Simulation summary

r2SCAN meta-GGA gives Hf2Zr3N4 (space group P-3m1) a cell volume per atom of 13.2 Å3/atom.

r2SCAN+rVV10 predicts that ErTl7 (space group P4/mmm) (no spin) has a cell volume per atom of 27.2 Å3/atom.

r2SCAN meta-GGA predicts that TmPd6Si4 (space group P-6m2) has a cell volume per atom of 15.2 Å3/atom.

r2SCAN+rVV10 predicts that tetragonal CaTiO3 (space group I4/mcm) has a cell volume per atom of 11.1 Å3/atom. As measured, CaTiO3 (I4/mcm) has a volume of 11.76 Å³/atom (298 K, diffraction).